* BiSbTe₃, ultrathin sheet: PBE VBM depth below vacuum 5.2 eV
* In5GaN6 in P31m, (10-10) surface, 10.4 Å film: r²SCAN+D3(BJ) VBM depth below vacuum 5.3 eV
* orthorhombic Sn₂SiGe₃ in Imm2, (100) surface plane, film thickness: 8.3 Å, termination: H: PBE+rVV10L VBM depth below vacuum 4.4 eV
* HfSSe in P3m1, sheet, 1 layer: PBE VBM depth below vacuum 5.7 eV
* antifluorite dilithium selenide, (110) surface plane, 4.3 Å thick film: RPBE VBM depth below vacuum 4.8 eV
* orthorhombic Cd₃SeS₂ in Imm2, (100) surface plane, 8.4 Å thick film: r2SCAN VBM depth below vacuum 6.2 eV
* platinum(IV) selenide, neutral Pt-site vacancy (V_Pt) in a sheet, 36-atom simulation cell: HSE06 VBM depth below vacuum 5.7 eV
* alpha-copper indium selenide, (110) surface plane, 4.2 Å thick film: AM05 VBM depth below vacuum 5.2 eV; vs observed: CuInSe2 (I-42d): ionisation energy 5.65 eV (single crystal, (011) face, photoelectron spectroscopy)
* Cr₂O₂BrCl, ultrathin sheet: revPBE VBM depth below vacuum 5.3 eV
* rhombohedral BAlP₂ in R3m, (112̄0) surface plane, 3.5 Å thick film: HSE06 VBM depth below vacuum 6.1 eV
* gallium(III) arsenide, (110)-cut slab, t ≈ 8 Å, outermost As atoms replaced with N: revPBE VBM depth below vacuum 4.7 eV
* rock-salt caesium chloride in Fm3̄m, (001) surface plane, 13.8 Å thick film: HSE06@PBE VBM depth below vacuum 6.8 eV; vs observed: CsCl (Pm-3m): ionisation energy 7.71 eV (photoelectric threshold)
* baddeleyite-type TiO2 in P21/c, (100) surface, 9.4 Å film: HSEsol VBM depth below vacuum 8.7 eV; vs observed: TiO2 (phase not stated): ionisation energy 7.3 eV
* α-sodium ferrite, (112̄0) surface plane, 6.1 Å thick film: r2SCAN (remark: not the ground state) VBM depth below vacuum 2.6 eV
* 2H-germanium, (112̄0) surface plane, film thickness: 4.0 Å, termination: H: r2SCAN VBM depth below vacuum 5.6 eV
* Al3PAsSb in Cm, (010) surface, 6.1 Å film: PBEsol VBM depth below vacuum 5.3 eV
* orthorhombic GeSiO₄ in P2₁2₁2, (010) surface plane, 4.7 Å thick film: HSE06@PBE VBM depth below vacuum 9.0 eV
* KCaCO3F in P-6m2, (11-20) surface, 7.7 Å film: r2SCAN VBM depth below vacuum 6.0 eV
* tetragonal hafnium zirconate in I4₁/a, (110) surface plane, 7.1 Å thick film: LDA VBM depth below vacuum 6.0 eV
* zinc-blende InP in F-43m, (110) surface, 12.6 Å film: HSEsol VBM depth below vacuum 5.7 eV; vs observed: ionisation energy 5.69 eV (zincblende, (110) face, 300 K, photoemission)
* BaZrPCl, ultrathin sheet: PBEsol (remark: doubtful) VBM depth below vacuum 3.9 eV
* Tl2CdGeTe4 in I-42m, (100) surface, 4.2 Å film: r2SCAN VBM depth below vacuum 5.3 eV
* tetragonal hafnium dioxide in P4₂/nmc, (100) surface plane, 12.4 Å thick film: HSE06@PBE VBM depth below vacuum 6.6 eV
* Na2Te, (110) film, about 8 Å thick, with Ag for the outermost Na: r2SCAN VBM depth below vacuum 5.5 eV
* rhombohedral In₃Ga₂P₂As₃ in R3m, (112̄0) surface plane, 8.3 Å thick film: r2SCAN VBM depth below vacuum 5.3 eV
* β-InSe in P63/mmc, sheet, 2 layers: PBE+D3(BJ) VBM depth below vacuum 5.7 eV
* Ga2AlAs2Sb in I-4m2, (100) surface, 8.4 Å film: r2SCAN VBM depth below vacuum 5.0 eV
* cubic indium monobismuthide in F4̄3m, (110) surface plane, 9.5 Å thick film: optB88-vdW VBM depth below vacuum 4.3 eV
* ilmenite-type LN, (0001) surface plane, 18.9 Å thick film: r²SCAN+rVV10 VBM depth below vacuum 7.0 eV
* orthorhombic Ga₂Al₃AsSb₄ in Imm2, (100) surface plane, 8.7 Å thick film: PBE VBM depth below vacuum 4.7 eV
* stishovite (silicon dioxide) in P4₂/mnm, (001) surface plane, 4.0 Å thick film: LDA VBM depth below vacuum 7.2 eV; vs observed: SiO2 (amorphous): ionisation energy 9.4 eV
* beta-gallium(II) selenide, ultrathin sheet, 2-layer slab: LAK VBM depth below vacuum 5.8 eV; vs observed: GaSe (P-6m2): ionisation energy 5.4 eV (ultraviolet photoemission in ultrahigh vacuum)